Q: What does r2SCAN+rVV10 give for LiCaMgInTe<sub>4</sub> in I-4?
A: The shear modulus G is 7 GPa and the E is 20 GPa.

Task: estimate the r2SCAN result for LaBiGa<sub>2</sub>O<sub>6</sub> in Cmc2<sub>1</sub>.
Answer: cell volume per atom 12.7 Å³ per atom

Task: estimate the HSE06+D3 result for NaAgF<sub>4</sub> in Cmc2<sub>1</sub>.
Answer: cell volume per atom 13.9 Å³ per atom
When NaAgF4 (I4/mcm) is measured, the volume is 13.50 Å³/atom (diffraction).

Task: estimate the r2SCAN+rVV10 result for the (11-23) surface of Mg2SnI6 in P-31m.
Answer: E<sub>surf</sub> 0.20 J/m²

Q: What does r2SCAN give for Rb<sub>2</sub>GeBr<sub>4</sub> in Pnma?
A: The ρ is 3.64 g/cm3 and the atomization energy per atom is 2.94 eV atom⁻¹.

Q: What does PBEsol give for the (10-10) surface of CaRh<sub>2</sub>Zn<sub>3</sub> in P6/mmm?
A: The electron work function is 3.21 eV.

Task: estimate the r2SCAN+rVV10 result for Ba<sub>6</sub>Ti<sub>3</sub>O<sub>10</sub>(O<sub>2</sub>)<sub>2</sub> in C2/c.
Answer: bulk modulus B<sub>0</sub> 105 GPa

Q: What does r2SCAN give for the (150) surface of CuAl<sub>3</sub>PN<sub>5</sub> in C222<sub>1</sub>?
A: The E<sub>surf</sub> is 2.48 J/m².

Task: estimate the r2SCAN result for Pd<sub>2</sub>Se in I4/mmm.
Answer: ρ 7.81 g/cm3, atomization energy per atom 3.59 eV atom⁻¹ and density of states at the Fermi energy 0.65 per eV per atom

Task: estimate the r2SCAN+rVV10 result for CuGaSiTe<sub>2</sub>Se<sub>2</sub> in C2.
Answer: bulk modulus B<sub>0</sub> 43 GPa

Task: estimate the r2SCAN result for the H<sub>i</sub> defect in Ir<sub>8</sub>Zn<sub>4</sub>GaSi<sub>3</sub> in P4/mmm.
Answer: interstitial hydrogen binding energy -0.62 eV, volume occupied by a single inserted H atom 6.2 Å3 and net spin moment change of the simulation cell after inserting one hydrogen atom 0.00 μB

Q: What does PBEsol give for ScPt<sub>5</sub>Bi<sub>2</sub> in I4/mmm?
A: The bulk modulus B<sub>0</sub> is 64 GPa.

Q: What does r2SCAN give for HgCrO4 in Cmcm?
A: The bulk modulus B<sub>0</sub> is 49 GPa.

Task: estimate the r2SCAN+rVV10 result for Sr3C14O3 in P-6.
Answer: cell volume per atom 12.2 Å³ per atom

Task: estimate the r2SCAN result for HfSnN2 in R3m.
Answer: bulk modulus B<sub>0</sub> 52 GPa

Q: What does r2SCAN give for Ti<sub>4</sub>MnCu<sub>3</sub>Cd<sub>2</sub> in P4mm?
A: The shear modulus G is 55 GPa and the E is 143 GPa.